Simulation summary

| compound | symmetry | case | experimental value | functional | remark | volume [Å³/atom] |
|---|---|---|---|---|---|---|
| SnTiTe4 | P3m1 | +0.75% biaxial strain in the (0001) plane | - | rVV10 | - | 31.3 |
| InPt2Y2 | Immm | - | - | PBEsol | - | 21.4 |
| InLiGe2O6 | R3 | - | - | r2SCAN | - | 9.8 |
| Ti2SiC | R3m | - | - | PBEsol | - | 12.6 |
| TaNb3Ga4 | Cm | - | - | PET-MAD-S 1.6 (machine-learned potential) | - | 16.5 |
| AlB3N3P | Cm | - | - | GFN1-xTB (tight binding) | - | 10.3 |
| fcc Cu | - | - | volume = 11.81 Å³/atom (diffraction) | AM05 | - | 11.3 |
| ordered ZnSe0.5Te0.5 | P-4m2 | - | - | PBEsol | - | 25.0 |
| In2Te | Cmcm | - | - | r2SCAN | - | 30.7 |
| Si | Ia-3 | +1% biaxial strain in the (110) plane | unstrained Si (Ia-3): volume = 18.26 Å³/atom (diffraction) | spline MEAM (force field) | - | 17.2 |
| high-pressure clinoenstatite (MgSiO3) | C2/c | at 4 GPa | MgSiO3 (Pbca) at ambient pressure: volume = 10.41 Å³/atom (diffraction) | rigid-ion Morse (force field) | - | 10.1 |
| wolframite WNiO4 | - | +2% biaxial strain in the (001) plane | unstrained WNiO4 (P2/c): volume = 10.65 Å³/atom (diffraction) | SevenNet-0 (machine-learned potential) | not the ground state | 11.5 |
| Li2CsI3 | P-4m2 | at 4 GPa | - | HSE06 | - | 31.7 |
| Ca2CdO3 | P-3m1 | - | - | LAK | - | 14.0 |
| Ag4CaP2 | Cmmm | +0.8% biaxial strain in the (001) plane | - | vdW-DF-C09 | - | 18.2 |
| Sr2IrGe | R3m | - | - | r2SCAN | - | 32.9 |
| HgTe | P3_221 | - | HgTe (F-43m): volume = 33.70 Å³/atom (diffraction) | r2SCAN | - | 32.8 |
| MgAg2SiSe4 | I-42m | +3% uniaxial strain along [001] | - | PBEsol | - | 24.7 |
| AlB2-type Zn2Sc | - | - | - | r2SCAN+D3(BJ)-ATM | - | 16.9 |
| V4NbHf | F-43m | - | - | PET-OMat-S (machine-learned potential) | - | 15.7 |
| PdBaTe2 | I-4m2 | - | - | WC | - | 29.9 |
| ordered Mg0.5Cd0.5MoN2 | P-3m1 | - | - | PBEsol | - | 10.5 |
| ordered Cd0.8Hg0.2Se0.4Te0.6 | Imm2 | - | - | AM05 | - | 32.8 |
| PdMn2Ge | P4/mmm | - | - | HSE03 | - | 15.7 |
| ordered MoSi0.5Ge0.5 | Pmmm | - | - | HSE06 | - | 14.8 |
| Zr4NiPd | I422 | - | - | mBEEF | - | 19.0 |
| MgNaCsSe2 | I-4m2 | - | - | optB88-vdW | - | 30.2 |
| Zn2Au2Sr | Fmmm | - | - | AM05 | - | 20.9 |
| Tl2BiAsTe4 | P2/m | - | - | PET-OMat-S (machine-learned potential) | - | 34.0 |
| ordered Sc0.25In0.25Al0.5N | P2/m | - | - | PET-MAD-S 1.6 (machine-learned potential) | - | 10.0 |
| ordered Ga0.5Al0.5As | P3m1 | - | - | LDA | - | 22.2 |
| ordered Ga1.5Al0.5NP | P3m1 | +0.75% uniaxial strain along [11-20] | - | PET-OMat-S (machine-learned potential) | - | 16.1 |